Computed values

[r²SCAN] PbSiCSn (P3m1, trigonal) (remark: without LO-TO splitting): highest zone-center phonon frequency = 819 cm⁻¹
[HSE] Hf2VSi2Ge (Cmmm) (remark: without LO-TO splitting): highest zone-center phonon frequency = 360 cm⁻¹
[PET-OMat-S (machine-learned potential)] CrFeCoGe (F-43m, cubic) (remark: without LO-TO splitting): highest zone-center phonon frequency = 243 cm⁻¹
[r²SCAN] Nb4AsP3 (C2, monoclinic), -0.75% biaxial strain in the (001) plane (remark: without LO-TO splitting): highest zone-center phonon frequency = 400 cm⁻¹
[PET-OMAD-S (machine-learned potential)] ZrGeO4 (I4_1/a, tetragonal), +0.8% biaxial strain in the (100) plane (remark: without LO-TO splitting): highest zone-center phonon frequency = 753 cm⁻¹ [observed: unstrained ZrGeO4 (I41/a): highest zone-centre phonon = 802 cm⁻¹ (powder, Raman spectroscopy)]
[GGA-PBEsol] Pb6STe5 (P-3m1, trigonal) (remark: without LO-TO splitting): highest zone-center phonon frequency = 182 cm⁻¹
[GGA-PBEsol] HfSi3C4 (R3m, rhombohedral) (remark: without LO-TO splitting): highest zone-center phonon frequency = 870 cm⁻¹
[BEEF-vdW] cubic Laves phase NbCr2, +1.5% biaxial strain in the (001) plane (remark: without LO-TO splitting): highest zone-center phonon frequency = 401 cm⁻¹